| Compound | Space group | System | Theory | E_f [eV/atom] | observed |
|---|---|---|---|---|---|
| monoclinic Pm2O3 | - | - | DFT (r2SCAN) | -3.69 | - |
| Ge2 Ir1 Tb1 | Immm, no. 71 | - | DFT (r2SCAN) | -0.89 | - |
| ThFe2Co3 | P6/mmm | - | DFT (r2SCAN) | -0.10 | - |
| AcAu2 | P6/mmm | - | DFT (r2SCAN) | -0.92 | - |
| half-Heusler LiMgBi | F-43m | - | DFT (r2SCAN) | -0.36 | - |
| Mg1 Mn1 Te2 | I-42d, no. 122 | - | DFT (PBE) | -0.49 | - |
| C2 Ca1 N2 Ni1 | R-3m, no. 166 | - | r2SCAN+rVV10 | -0.27 | - |
| Br3 Cl3 Pr2 | P-6, no. 174 | - | r2SCAN+rVV10 | -2.48 | - |
| CsNaLa2O4 | P21 | - | r2SCAN+rVV10 | -2.80 | - |
| Co3 O6 Sr1 | Cm, no. 8 | - | r2SCAN+U | -1.61 | - |
| Cd1 F3 | Im-3, no. 204 | - | DFT (PBE) | -1.51 | - |
| NaCrCl3 | P21/c | - | r2SCAN+rVV10 | -1.71 | - |
| Nb1 O6 Rb1 Sr1 Ti1 | Pm, no. 6 | - | hybrid DFT (HSE06) | -2.88 | - |
| Cu1 Hf1 Si1 | Pnma, no. 62 | - | DFT (PBE) | -0.60 | - |
| Y2NbBe4S | R3m | - | DFT (r2SCAN) | -0.42 | - |
| Br6 Cs2 Rb1 Tl1 | Fm-3m, no. 225 | - | r2SCAN+rVV10 | -1.45 | - |
| Ca12 Ga4 Ni3 | R3, no. 146 | - | DFT (r2SCAN) | -0.20 | - |
| ZnGeN2 | I-42d | - | hybrid DFT (HSE06) | -0.25 | - |
| F6 Li2 Zr1 | P-31m, no. 162 | - | r2SCAN0 | -3.79 | - |
| I1 O2 Tl5 | P2_1/m, no. 11 | - | r2SCAN+rVV10 | -0.66 | - |
| Cd2 Mn3 O8 | C2/m, no. 12 | - | DFT (PBE) | -1.54 | - |
| layered LiFeO2 | R-3m, no. 166 | - | r2SCAN+U | -1.38 | LiFeO2 (alloy, Fm-3m): formation enthalpy = -750.7 kJ/mol (solution calorimetry) |
| YOs4B4 | P42/n | no spin | DFT (PBE) | -0.38 | - |
| Bi1 Po1 Sm1 | P4/nmm, no. 129 | - | r2SCAN+rVV10 | -0.77 | - |